When TlGaF6 (R-3) (+1.5% biaxial strain in the (0001) plane) is calculated with GGA-PBEsol, the volume is 13.9 Å³/atom.

We ran PET-OMat-S (machine-learned potential) on LiAgAlInS₄ (I-4, tetragonal) (remark: without LO-TO splitting) and found that its highest zone-center phonon is 412 cm-1.

We ran GLLB-SC on a 2D form of WS₂ (isotropic in-plane strain of -0.5%) and found that its computed smallest direct gap is 2.494 eV.

When orthorhombic CaZrO₃ (ε = +1.6% along [010], all other strain components zero) is calculated with HSE06, the computed smallest direct gap is 5.586 eV and the median energy of the optical transitions is 9.822 eV.

We ran GGA-PBEsol on γ-Ba₄Ta₂O₉ (P6₃/m, hexagonal) and found that its static dielectric constant is 18.0.

We ran GLLB-SC on H2Ca2O3 (P-3m1) (remark: doubtful) and found that its hole mass (harmonic mean over directions) is 2.086 m_e.

When SrAu₂O₂ (I4₁/amd, tetragonal) is calculated with MACE-MPA-0 (machine-learned potential), the elastic constant C11 is 91.71 GPa, the elastic constant C12 is 22.93 GPa, the elastic constant C13 is 46.35 GPa, the elastic constant C33 is 147.6 GPa and the elastic constant C44 is -30.95 GPa.

We ran GGA-PBEsol on ZrMn₆GaSn₅ (P-6m2, hexagonal) and found that its magnetic moment is 0.97 μB/atom.

We ran MACE-MPA-0 (machine-learned potential) on YPtSn (F-43m, cubic) and found that its bulk modulus is 62 GPa.

When C7H5N3O6 (P-1) is calculated with LDA, the volume is 9.4 Å³/atom. When C7H5N3O6 (P-1) is measured, the volume is 10.99 Å³/atom (293 K, diffraction).

When beta-BeO (ε = -3% along [100], all other strain components zero) is calculated with r²SCAN-L, the electron effective mass is 0.61 m_e.

When B₄NP₂Sb (Pmm2, orthorhombic) is calculated with v2-sregTM, the computed band gap is 0.00 eV.

We ran r²SCAN on CrSn₁₂ (Im-3, cubic) and found that its elastic constant C44 is 6.18 GPa, its largest spin moment on one atom is 4.063 μB, its Poisson's ratio (Hill average) is 0.434, its longitudinal speed of sound in a polycrystal is 2.809 km/s, its transverse speed of sound in a polycrystal is 0.956 km/s and its elastic Debye temperature is 108.8 K.

We ran PBEsol+SOC on MnCoSn₂ (P6/mmm, hexagonal) (UUD spin structure) and found that its largest spin moment on one atom is 2.167 μB and its largest orbital moment on one atom, in size is 0.025 μB.

We ran PET-MAD-S 1.6+D3(BJ) (machine-learned potential) on AgCd₂InS₄ (I-42m, tetragonal) and found that its formation energy is -0.74 eV/atom.

We ran r²SCAN on NbNi2Pt3Al2 (P3m1) and found that its volume is 14.4 Å³/atom.

We ran r²SCAN on Mg3Zn5S8 (R3m) and found that its electron effective mass is 0.22 m_e.

We ran GGA-PBEsol on MnPt7 (I4/mmm) (remark: doubtful: the k-mesh, or the interpolation on it, may be too coarse) and found that its lattice constant a is 5.532 Å, its lattice constant c is 7.744 Å, its mean distance to the nearest neighbour is 2.752 Å, its shortest distance from Mn to its first shell of neighbours is 2.752 Å and its longest distance from Mn to its first shell of neighbours is 2.766 Å.

We ran r²SCAN on V6MoRu (P4/mmm) and found that its lattice constant a is 4.234 Å, its lattice constant c is 6.022 Å, its density is 7.732 g/cm³ and its mean distance to the nearest neighbour is 2.593 Å.

When cubic Laves phase YCo₂ (Fd-3m, cubic) is calculated with GGA-PBEsol, the lattice constant a is 7.042 Å, the density is 7.864 g/cm³ and the mean distance to the nearest neighbour is 2.633 Å. As measured, it has a = 7.216 Å (Laves phase, X-ray powder diffraction).

We ran BEEF-vdW on Hg₇S₂Te₅ (R3m, rhombohedral) (P = 1 GPa) and found that its volume is 34.2 Å³/atom.

When InCuGa₂Te₄ (I-42m, tetragonal) is calculated with r²SCAN, the formation energy is -0.19 eV/atom.

When MoCo (Pmma) is calculated with WC, the volume is 12.5 Å³/atom.

We ran HISS on Ti₂Nb₂CrN₅ (R-3m, rhombohedral) (ordering with R-3m symmetry, 29% of pairs unlike) and found that its computed band gap is 0.00 eV.

We ran GGA-PBEsol on UPt₄Au (F-43m, cubic) and found that its formation energy is -0.52 eV/atom.

When PtAs (P6₃/mmc, hexagonal) is calculated with r²SCAN, the bulk modulus is 157 GPa.

We ran r²SCAN+rVV10 on Ba2Sr4N3H3 (C2/m) (+1% biaxial strain in the (010) plane) and found that its volume is 20.6 Å³/atom.

When Sn₃GeS₄Se₄ (P2/m, monoclinic) is calculated with r²SCAN+D3(BJ), the formation energy is -0.43 eV/atom.

When Al₃NO₇ (R3m, rhombohedral) is calculated with HSE06 (remark: doubtful), the electron effective mass is 7.09 m_e.

When Mg₈Pt₄Pd₂ZnCu (P2/m, monoclinic) is calculated with r²SCAN, the mean distance from the Cu site to its 14 nearest neighbours is 2.899 Å.

When AuAl₈ (I4/mmm, tetragonal) ((100)-plane biaxial strain: +0.75%) is calculated with r²SCAN-L, the density of states within about 0.2 eV of the Fermi level is 0.330 states/eV per atom.

We ran rVV10 on C5H9NO6S (P-1) (+3% uniaxial strain along [001]) and found that its volume is 9.8 Å³/atom. Experiment gives unstrained C5H9NO6S (P-1) a volume of 10.08 Å³/atom (295 K, diffraction).